Simulation summary

Compound, Symmetry, Case, experiment, Theory, Remark, Result
Sc2(SeO3)3, P6_3/m, "point defect F_{O}, 12i position, fractional coordinates 0.17, 0.75, 0.58", -, r2SCAN with HSE06 band edges, -, ZPL (e⁻ capture at q = +1) 3.01 eV; reorganisation energy λ for electron capture by a centre of charge +1 1.90 eV; average phonon energy ⟨ħω⟩ for electron trapping at a defect of charge +1 53 meV; lower bound to the Huang-Rhys S factor for electron capture at a centre in charge state +1 35.7; classical barrier for nonradiative electron capture in the +1 charge state 0.16 eV; luminescence band maximum for radiative capture of an electron by the defect with charge +1 1.10 eV
NiSi, Pmmn, "(110) surface, ending in NiSi over NiSi", -, r²SCAN, -, γ_surf 1.0 J m⁻²
CuAl0.893B0.107Se2, I-42d, random alloy, -, r²SCAN, -, average volume per atom 21 A^3/atom
CoGa4(310) surface, Im-3m, "terminated by a half layer of CoGa2, with 2 Ga beneath", -, r²SCAN, -, γ_surf 0.8 J m⁻²
β-Si3N4, -, Si_{N}–Si_{N}, -, HSE06, Si_N–Si_N(-4) may not be converged; some electrons of Si_N–Si_N(-4) may be the host's own, "binding energy for n-type limit, E_F = E_c (> 0 is attractive) 0.96 eV"
LaPd4In2, I4/mmm, "(110) surface, ending in LaPd2 over Pd", -, r²SCAN, -, work function 3.5 eV
BaS3, P-421m, -, -, r2SCAN+rVV10 with HSE06 band edges, -, Fermi-level limit for hole doping measured upward from the top of the valence band -0.49 eV; E_C − E_F at the n-type dopability limit 0.59 eV
As2Se2S, C2/m, "point defect Se_{S}, defect formation energy minimized over growth conditions", -, r2SCAN+rVV10 with HSE06 band edges, -, defect formation energy at the valence band maximum (q = 0) -0.05 eV; defect formation energy at the valence band maximum (q = -1) 1.14 eV; defect formation energy at the valence band maximum (q = -2) 1.65 eV
YCuS2, Pnma, -, volume 21.06 Å³/atom (diffraction), r²SCAN, -, average volume per atom 21 A^3/atom
TaRhGe, Pnma, "single Rh ↔ Ta site swap, charge: 0", -, r²SCAN, -, energy cost of swapping two nearby atoms 2.24 eV
α-quartz SiO2, P3221, Zr on Si's site next to a vacancy of Si, -, PBE0, Zr_Si–v_Si(-2) can rearrange into a lower defect; Zr_Si–v_Si(-2) may not be converged; Zr_Si–v_Si can rearrange into a lower defect; the host may rearrange around v_Si(-2), binding energy for Zr_{Si} (q = 0) + Va_{Si} (q = -2) -> (Zr_{Si}–Va_{Si}) (q = -2) (> 0 is attractive) 2.55 eV
A-type La2O3, -, point defect N_{O}, -, r²SCAN, the host may rearrange around N_O(+2), metastable (1+/2+) CTL above the VBM 1.34 eV
V3B2, P4/mbm, "single B ↔ V site swap, charge: 0", -, r²SCAN, "ends as another defect, in which an exchanged atom lies far from the site that it was given", energy cost of swapping two nearby atoms 5.56 eV
Fe2TiO5, C2/c, -, -, r2SCAN+U, -, magnetic moment per atom 0.0 Bohr magnetons per atom
Gd3CoNi(001) surface, C2/m, "Gd-terminated, with Gd and Co beneath", -, r²SCAN, -, γ_surf 0.7 J m⁻²
ilmenite-type NiMnO3(10-14) surface, R-3, "O-terminated, with 2 O beneath, from the bulk band edges", -, HSE06, -, VBM depth below vacuum 7.9 eV